NaHg [Pm-3m], at 4 GPa | r²SCAN | density 8.578 g/cm³ | mean distance to the nearest neighbour 3.041 Å | shortest distance from Hg to another atom 3.041 Å
VAu4 [C2/m], +3% biaxial strain in the (100) plane | r2SCAN-L | density of states within about 0.4 eV of the Fermi level 0.627 states/eV per atom | largest spin moment on one atom 2.266 μB; vs measured: unstrained VAu4 (I4/m): ordered moment = 1 μB (for V, pulsed-field magnetization)
SnGeSi6 [I-4], -1.2% biaxial strain in the (100) plane | GGA-PBEsol | energy relative to the unstrained cell 2.981 meV/atom | mean in-plane stress, positive in tension -1.813 GPa
orthorhombic Ta2Nb3Au [Cmmm, no. 65] | HSE | elastic Debye temperature 268.1 K
tetragonal TiSeS [P-4m2, no. 115] | HSE06+D3(BJ) | calculated band gap 1.28 eV
TiMo4Al [C2/m], +1.5% uniaxial strain along [001] | r²SCAN | volume 15.7 Å³ per atom
tetragonal W3MoCu2Co10 [P4/mmm, no. 123] | GGA-PBEsol | density of states within about 0.4 eV of the Fermi level 1.012 states/eV per atom | spin polarisation near the Fermi level -11.11 % | largest spin moment on one atom 0.657 μB
Na2AgCl [Cmcm] | LDA (remark: doubtful: it relaxed to a cell whose proportions differ from the given one's by over 8%) | density of states within about 0.2 eV of the Fermi level 0.169 states/eV per atom